First-principles data

- TaV (Cmmm, orthorhombic): MACE-MPA-0 (machine-learned potential) mean atomic volume 16.0 Å³/atom
- Ti2Ag (I4/mmm, tetragonal): PBE mean atomic volume 17.4 Å³/atom
- BaSrHf2O6 (P4/mmm, tetragonal): PBE mean atomic volume 14.5 Å³/atom
- Ge2SiC3 (Cm, monoclinic): PBE mean atomic volume 11.9 Å³/atom
- InGaSb2 (Pmn2_1, orthorhombic): MACE-MPA-0 (machine-learned potential) mean atomic volume 32.8 Å³/atom
- AlAs: PBE mean atomic volume 23.5 Å³/atom [experiment: volume 22.67 Å³/atom (diffraction)]
- Li2Mg (I4/mmm, tetragonal): LDA mean atomic volume 18.9 Å³/atom
- HfZrSiGeO8 (I-4): PBEsol mean atomic volume 10.0 Å³/atom
- Cd3Hg2SeTe4 (I-4m2, tetragonal): r2SCAN mean atomic volume 34.0 Å³/atom
- MgGeO3 (C2/m, monoclinic): rigid-ion Morse (force field) mean atomic volume 11.1 Å³/atom [experiment: MgGeO3 (C2/c): volume 10.88 Å³/atom (293 K, diffraction)]
- CuCrSe2 (R3m, rhombohedral): MACE-MPA-0 (machine-learned potential) mean atomic volume 19.7 Å³/atom [experiment: volume 18.89 Å³/atom (diffraction)]
- In2Ga2SSe3 (P3m1, trigonal): PBE+D3(BJ) mean atomic volume 26.1 Å³/atom
- Hf2TiSiO8 (I-4m2, tetragonal): PET-OMat-S (machine-learned potential) mean atomic volume 11.7 Å³/atom
- HfNi3 (R-3m): r2SCAN mean atomic volume 12.6 Å³/atom
- SnSiC2 (R3m, rhombohedral): PBE mean atomic volume 13.4 Å³/atom
- YCBr (C2/m, monoclinic): PBE+D3(BJ) mean atomic volume 21.2 Å³/atom
- Ge2N2O (Cmc21): MACE-MPA-0 (machine-learned potential) mean atomic volume 14.2 Å³/atom [experiment: volume 13.68 Å³/atom (diffraction)]
- Pd4N (Pm-3m, cubic): PBE mean atomic volume 14.0 Å³/atom
- Cs2SnI6 (Fm-3m, cubic): PBE mean atomic volume 48.5 Å³/atom [experiment: volume 43.67 Å³/atom (293 K, diffraction)]
- MnCo (P-6m2, hexagonal): MEAM (force field) mean atomic volume 11.5 Å³/atom
- HfSnO4 (P21/c): r2SCAN mean atomic volume 12.3 Å³/atom
- W2Mo5 (C2/m): SevenNet-l3i5 (machine-learned potential) mean atomic volume 16.0 Å³/atom
- Ba4Sn3PbS8 (P1, triclinic): r2SCAN mean atomic volume 29.9 Å³/atom
- SrTa3C6 (R3m, rhombohedral): PBE mean atomic volume 12.6 Å³/atom
- TiMo (Cmmm, orthorhombic): EAM (force field) (remark: doubtful: it relaxed to a cell whose proportions differ from the given one's by over 8%) mean atomic volume 16.5 Å³/atom
- Zr2SiGe (P2_1/m, monoclinic): PET-OMAD-S (machine-learned potential) mean atomic volume 17.8 Å³/atom
- chalcopyrite AgGaSe2: r2SCAN mean atomic volume 24.9 Å³/atom [experiment: volume 24.42 Å³/atom (diffraction)]
- ZnSiO3 (C2/m, monoclinic): MACE-MPA-0 (machine-learned potential) mean atomic volume 9.9 Å³/atom [experiment: ZnSiO3 (C2/c): volume 11.05 Å³/atom (diffraction)]
- Cu2AlGaSe4 (I-4, tetragonal): vdW-DF-C09 mean atomic volume 22.1 Å³/atom
- FeCl2 (P4_2/mnm, tetragonal): PBE (remark: not the ground state) mean atomic volume 21.1 Å³/atom [experiment: FeCl2 (R-3m): volume 21.91 Å³/atom (diffraction)]
- CrSn2 (P6222): PET-OMat-S (machine-learned potential) mean atomic volume 20.3 Å³/atom [experiment: CrSn2 (Fddd): volume 19.68 Å³/atom (diffraction)]
- WTiSi2 (Imm2, orthorhombic): PBEsol mean atomic volume 14.4 Å³/atom